Simulation summary

Task: estimate the DFT-PBEsol result for a two-dimensional structure of HfZrSn2Se8 (-1.2% uniaxial strain along a shortest lattice vector).
Answer: theoretical band-gap energy 0.00 eV

Task: estimate the DFT-PBE result for CaMn2PAs (space group P3m1).
Answer: theoretical band-gap energy 0.00 eV

Task: estimate the DFT-HSE06 result for Cu3VSe2S2 (space group Cmm2).
Answer: theoretical band-gap energy 1.89 eV

Q: What does DFT (LDA) give for W2SSe3 (space group P3m1) (+1% uniaxial strain along [1-100])?
A: The theoretical band-gap energy is 0.74 eV.

Task: estimate the PBEsol+SOC result for a sheet of HfWSe4.
Answer: theoretical band-gap energy 0.00 eV

Task: estimate the SCAN result for HfZrTi2O8 (space group Cm).
Answer: theoretical band-gap energy 3.76 eV

Task: estimate the HSE06@PBE result for BaPCl (space group Cc) (-1% biaxial strain in the (001) plane).
Answer: theoretical band-gap energy 1.66 eV

Task: estimate the DFT-HSE06 result for a two-dimensional structure of SnI2 (tin diiodide) (on the lattice of PbI2).
Answer: theoretical band-gap energy 2.67 eV

Q: What does DFT (LDA) give for NiAs-type PtPb?
A: The theoretical band-gap energy is 0.00 eV.

Task: estimate the GW (G0W0@PBE) result for stishovite (SiO2) (space group P42/mnm) (at 9 GPa).
Answer: theoretical band-gap energy 8.33 eV
In experiments on SiO2 (P42/mnm) at ambient pressure, the optical gap is 8.75 eV (single crystal, 290 K, optical absorption threshold).

Task: estimate the BLYP result for LiScF4 (lithium scandium tetrafluoride) (space group R-3m).
Answer: theoretical band-gap energy 5.76 eV

Q: What does revPBE give for CdMgTe2 (space group P3m1)?
A: The theoretical band-gap energy is 1.32 eV.

Task: estimate the DFT-PBEsol result for Be3ZnSe4 (space group P3m1).
Answer: theoretical band-gap energy 2.43 eV

Q: What does GW (G0W0@PBE) give for YAl2N3 (space group P3m1)?
A: The theoretical band-gap energy is 3.01 eV.

Task: estimate the optB88-vdW result for PtGe4 (space group Ccce).
Answer: theoretical band-gap energy 0.00 eV

Q: What does DFT-HSE06 give for cubic potassium hexabromostannate (space group Fm-3m) (-1.5% biaxial strain in the (110) plane)?
A: The theoretical band-gap energy is 2.21 eV.

Q: What does PBE0@PBE give for Sn2Ge3SiN8 (space group C2) (+3.6% biaxial strain in the (001) plane, other dimensions held)?
A: The theoretical band-gap energy is 2.35 eV.

Q: What does r2SCANh give for HgZn2SeTe2 (space group P3m1)?
A: The theoretical band-gap energy is 0.99 eV.

Q: What does DFT-PBEsol give for Mo2As2O (space group R-3m) (+3% uniaxial strain along [0001])?
A: The theoretical band-gap energy is 0.00 eV.

Task: estimate the HSE06@PBE result for InGaP2 (space group P3m1) (-2.25% biaxial strain in the (10-10) plane).
Answer: theoretical band-gap energy 1.31 eV
Measurements on unstrained InGaP2 (alloy, F-43m) find a band gap of 1.9 eV (295 K).

Task: estimate the HSE06@PBE result for Al3P2As (space group Cm).
Answer: theoretical band-gap energy 2.52 eV

Q: What does DFT-PBE give for 19H-silicon carbide (space group P3m1) (-2.4% biaxial strain in the (0001) plane)?
A: The theoretical band-gap energy is 1.83 eV.
Experiment gives unstrained SiC (phase not stated) a band gap of 2.86 eV (298 K, one of two polymorphs).

Q: What does HSE06@PBE give for SnS2 (tin(IV) sulfide) (space group Fd-3m) (+1% biaxial strain in the (001) plane, other dimensions held)?
A: The theoretical band-gap energy is 2.01 eV.
Measurements on unstrained SnS2 (P-3m1) find a band gap of 2.34 eV (indirect absorption edge at 5-300 K).

Q: What does DFT-PBE give for In4Ga3P2As5 (space group R3m) (+2.4% biaxial strain in the (0001) plane)?
A: The theoretical band-gap energy is 0.00 eV.

Q: What does DFT-PBE give for WMo2VS8 (space group P3m1) (+3% biaxial strain in the (0001) plane)?
A: The theoretical band-gap energy is 0.00 eV.

Task: estimate the PBE0@PBE result for CaSnO2 (space group P4mm) (on the lattice of PbSnO2).
Answer: theoretical band-gap energy 3.06 eV

Task: estimate the PBE+U result for PbZnSSe (space group P3m1).
Answer: theoretical band-gap energy 0.82 eV

Task: estimate the DFT (LDA) result for HfSn2S3Se3 (space group P3m1) (remark: doubtful: the gap is so narrow that the bands may be crossed or inverted).
Answer: theoretical band-gap energy 0.12 eV

Task: estimate the DFT-PBE result for V3MoO6 (space group R3) (-1.2% uniaxial strain along [0001]) (remark: doubtful).
Answer: theoretical band-gap energy 0.00 eV

Task: estimate the HSE06@PBE result for a two-dimensional structure of Ga2TeSe.
Answer: theoretical band-gap energy 1.97 eV

Task: estimate the DFT-PBEsol result for WCr3Al2C2 (space group P3m1).
Answer: theoretical band-gap energy 0.00 eV

Q: What does PBE0@PBE give for RbBe2BO3F2 (space group R32) (-3.6% biaxial strain in the (0001) plane, other dimensions held)?
A: The theoretical band-gap energy is 8.72 eV.
In the lab, unstrained RbBe2BO3F2 (R32) shows an optical gap of 7.75 eV (UV absorption edge).